Computed values

With PBE, we obtain for Li4Mg2PbSn [R-3m] a calculated band gap of 0.00 eV.
Calculations on a 2D slab of Al5InTe3Se3 with revPBE (remark: doubtful) yield an ionization potential of 5.25 eV.
Calculations on MnVC2 [P-6m2] with MACE-MPA-0 (machine-learned potential) yield a volume of 8.7 Å³ per atom.
Calculations on PtInTl [F-43m] with r²SCAN yield an energy of formation of -0.32 eV per atom.
With PBEsol, we obtain for AlCu [Pm-3m] a density of states within about 0.2 eV of the Fermi level of 0.342 states/eV per atom and a mean Fermi velocity of 9.045 10⁵ m/s.
Calculations on Mo2S2SeTe [P3m1] (-1.2% biaxial strain in the (0001) plane) with PBE+D3(BJ) yield a hole mass (harmonic mean over directions) of 0.918 m_e, an energy relative to the unstrained cell of 4.407 meV/atom and a mean in-plane stress, positive in tension of -2.925 GPa.
Calculations on SnSi4C5 [P3m1] (+0.5% biaxial strain in the (11-20) plane) with GFN1-xTB (tight binding) yield a volume of 11.7 Å³ per atom.
With MACE-MPA-0 (machine-learned potential), we obtain for IrPdSi2 [Pmn21] a lowest optical phonon at the zone centre (negative if imaginary) of 72.51 cm⁻¹.
With PBEsol, we obtain for Mg2SiGeN4 [Pc] ((010) plane strained biaxially by +0.75%) a longest distance from Mg to its first shell of neighbours of 2.126 Å and a strain normal to the (010) plane of -0.544 %.
Calculations on Ga5AlP5Sb [P3m1] with PET-OMat-S (machine-learned potential) (remark: without LO-TO splitting) yield a top optical phonon of 426 cm⁻¹.
With PBEsol, we obtain for Sn2STe [R-3m] an elastic constant C44 of 50.48 GPa, a Poisson's ratio (Hill average) of 0.258, a longitudinal speed of sound in a polycrystal of 3.943 km/s, a transverse speed of sound in a polycrystal of 2.251 km/s and an elastic Debye temperature of 247.9 K.
With PBE, we obtain for PdAu3 [C2/m] (+2.4% equibiaxial strain in (100), other strain components zero) a calculated band gap of 0.00 eV.
Calculations on CuZrN2 [R-3m] with WC yield a net moment of 0.00 μB per atom.
Calculations on PbHgSSe [P3m1] with MACE-MPA-0 (machine-learned potential) (remark: without LO-TO splitting) yield a top optical phonon of 166 cm⁻¹.
Calculations on GeSiO4 [C2] (+1.5% uniaxial strain along [100], other dimensions held) with PET-MAD-S 1.6 (machine-learned potential) yield an energy relative to the unstrained cell of 0.786 meV/atom and a uniaxial stress, positive in tension of 1.104 GPa.
With PBEsol, we obtain for HfZr3O8 [C2/m] (under 16 GPa pressure) (remark: doubtful) a hole mass (harmonic mean over directions) of 0.690 m_e.
With r2SCAN+rVV10, we obtain for IrNi7Ge2Si6 [Pm] (+2% biaxial strain in the (001) plane) a density of states within about 0.4 eV of the Fermi level of 0.282 states/eV per atom.
With LDA, we obtain for fluorite magnesium difluoride [Fm-3m] a lowest optical phonon at the zone centre (negative if imaginary) of 279.2 cm⁻¹, a mean electronic relative permittivity of 2.174, a long-wavelength refractive index (mean over directions) of 1.474 and a birefringence (extraordinary less ordinary index) of 0.000. As measured, MgF2 (P42/mnm) has a refractive index of 1.38 (at 500 nm) and a size of the birefringence of 0.012 (single crystal, at 589.3 nm). As measured, MgF2 (rutile, P42/mnm) has an electronic permittivity of 1.91.
With PBEsol, we obtain for thortveitite-type dimagnesium diphosphate ((001) plane strained biaxially by +1.6%) a volume of 10.9 Å³ per atom. In the lab, unstrained Mg2P2O7 (C2/m) shows a volume of 10.69 Å³/atom (diffraction).
With LDA, we obtain for TiSi2O6 [C222] (ordering with P2 symmetry, 33% of pairs unlike) a calculated band gap of 3.71 eV.
Calculations on B2 AlRu [Pm-3m] (-1% uniaxial strain along [111]) with SevenNet-l3i5 (machine-learned potential) (remark: without LO-TO splitting) yield a top optical phonon of 256 cm⁻¹.
Calculations on Sr2RuSnO6 [C2/m] (uniaxially strained by +2% along [001]) with SevenNet-l3i5 (machine-learned potential) yield a volume of 13.3 Å³ per atom.
Calculations on a sheet of C (+0.75% uniaxial strain in its plane, at right angles to a shortest lattice vector) with HSE06 yield a calculated band gap of 0.00 eV.
Calculations on Sc3SbSeTe5 [Cm] with PBEsol (remark: doubtful) yield a mean electron mass of 0.38 electron masses.